Calculations on M'-type dysprosium tantalate with DFT-PBEsol (remark: not the ground state) yield a V/N of 12.2 Å³ per atom. In the lab, it shows a volume of 12.36 Å³/atom (diffraction).
With DFT-PBEsol, we obtain for WS3 [P6/mmm] (at 2 GPa) a V/N of 26.6 Å³ per atom.
With DFT-PBE, we obtain for ordered Ta₀.₅Nb₀.₅N [P-6, hexagonal] a V/N of 11.5 Å³ per atom.
With DFT-PBE, we obtain for NdCo2Ga4 [Cmcm] a V/N of 17.1 Å³ per atom.
Calculations on Ba3Zr2S7 [I4/mmm] (-2.4% biaxial strain in the (001) plane) with r2SCAN+D3(BJ)-ATM yield a V/N of 25.7 Å³ per atom. Measurements on unstrained Ba3Zr2S7 (I4/mmm) find a volume of 26.55 Å³/atom (295 K, diffraction).
Calculations on BiSbSe₃ [R3m, rhombohedral] with PBE+D3(BJ) yield a V/N of 27.2 Å³ per atom.
Calculations on YInN₂ [P3m1, trigonal] with DFT-r2SCAN yield a V/N of 16.8 Å³ per atom.
Calculations on K5AgS3 [P-62m] with DFT-PBE yield a V/N of 33.5 Å³ per atom.
Calculations on epsilon-FeSi [P213] (+0.8% uniaxial strain along [111]) with DFT-r2SCAN yield a V/N of 10.7 Å³ per atom.
Calculations on W₂SeO₉ [P4/mmm, tetragonal] (at 4.5 GPa) with DFT-PBE yield a V/N of 13.4 Å³ per atom.
Calculations on cesium chromium triiodide (CsCrI₃) [P6₃/mmc, hexagonal] with DFT-PBEsol yield a V/N of 36.9 Å³ per atom.
Calculations on Al₅BN₆ [R3, rhombohedral] (+0.5% biaxial strain in the (0001) plane) with DFT-PBEsol yield a V/N of 9.7 Å³ per atom.